Simulation summary

We ran r²SCAN+rVV10 on GdIn₇Se₂₀ (P2₁) and found that its calculated E_g is 1.46 eV.
When W6Fe6C (Fd-3m) is calculated with r2SCAN, the volume per atom is 12.9 Å3/atom. In the lab, it shows a volume of 12.56 Å³/atom (diffraction).
When TiTaFeCoAs₂ (P2₁/m) is calculated with r2SCAN, the maximum on-site magnetic moment is 2.42 μ_B, the μ_0M_s is 0.00 T, the Fermi-level spin polarization magnitude is 0.00 % and the magnetic energy difference ΔE = E_other − E_FM (lowest-energy other order) is -24 meV per magnetic atom.
When Ni10O9 (R-3m) is calculated with r2SCAN, the volume per atom is 9.2 Å3/atom.
When the (110) surface of Ca2Ir (Fm-3m) is calculated with r²SCAN+rVV10, the WF is 2.81 eV.
When PbGaF7 (C2/m) is calculated with r²SCAN+rVV10, the CBM effective mass is 0.62 m_0.
We ran r2SCAN on the (001) YRu₂P₂ surface (I4/mmm) and found that its WF is 2.57 eV.
When interstitial H in Tl2Pd3Se4 (Fmmm) is calculated with a hydrogen-like model (on r²SCAN+rVV10's band mass) (remark: a hydrogen-like estimate), the donor CTL below the CB minimum is 0.01 eV and the deepest defect level measured from the nearest band edge is 0.01 eV.
We ran a calculation of effective masses (r²SCAN on HSE06's structure, without spin-orbit coupling) on BaSm₂O₄ (Pnma) and found that its conduction-band density of states effective mass is 0.74 m_0, its valence-band DOS effective mass is 3.75 m_0, its average hole effective mass is 4.13 m_0, its minimum energy separation to the next conduction band for states near the CBM is 0.37 eV, its electron effective mass in the lightest direction is 0.45 m_0 and its largest principal value of the conduction-band effective mass tensor is 1.11 m_0.
We ran r²SCAN+rVV10 on Sb₁₆S₃F₄₂ (P1) and found that its E_f is -2.31 eV atom⁻¹.
We ran HSE06 on AlN (P4/nmm) and found that its calculated E_g is 4.49 eV. In experiments on AlN (2H, P63mc), the band gap is 6.2 eV (300 K).
When monoclinic Ag₂Te (element: Ag, temperature: 600, vacancies: 0) is calculated with PET-MAD corrected by r²SCAN+rVV10, by classical dynamics, the log Ag tracer diffusivity (or upper bound) in the defect-free crystal at 600 K is -4.72 log₁₀ of cm²/s and the Arrhenius barrier E_act for Ag diffusion in the ideal crystal, by MD with a DFT-corrected force field is 0.12 eV.
We ran r2SCAN on Au₃Ti₆N₄ (P3m1) and found that its modulus of rigidity is 75 GPa and its tensile modulus is 199 GPa.
When Ag₂CdGeSeS₃ (Pc) is calculated with a fit to the RPA's screening (on r²SCAN's bands), the reciprocal screening length is 1.23 Å⁻¹.
When BaZn3O4 (Ama2) is calculated with r²SCAN+rVV10, the calculated minimum direct band gap is 1.79 eV.
When K₂BaMo₂O₈ (R3̄m) is calculated with r2SCAN, the volume per atom is 17.1 Å3/atom.
We ran r2SCAN on Cs₂ZnO₂ (I4/mmm) and found that its E_f is -1.40 eV atom⁻¹.
When Pr₂SeS₂ (I4̄2d) is calculated with HSE06+D3 (remark: 4f moments left out), the magnetic moment is 0.00 Bohr magnetons per atom.
We ran r²SCAN+rVV10 on the (110) surface of BaSrTe2 (P4/mmm) and found that its specific surface energy is 0.39 J/m^2.
When BiInO₃ (R3c) is calculated with PBEsol, the density is 8.61 g/cc and the decomposition energy ΔE_d (compound minus competing phases) is 25 meV atom⁻¹.
When the (101) Nd₂NiSn surface (Cmcm) (spin polarisation off) is calculated with PBEsol, the specific surface energy is 0.95 J/m^2.
We ran HSE06 on BiO2 (Pna21) and found that its calculated E_g is 2.31 eV. In experiments on BiO2 (C2/c), the band gap is 2.0 eV (powder).
When Ruddlesden-Popper Ba₂PbO₄ is calculated with r2SCAN, the E_f is -2.22 eV atom⁻¹.
When CsRbIn₂S₄ (C2/c) is calculated with r2SCAN, the density is 3.81 g/cc, the decomposition energy ΔE_d (compound minus competing phases) is 3 meV atom⁻¹ and the E_coh per atom is 3.43 eV atom⁻¹.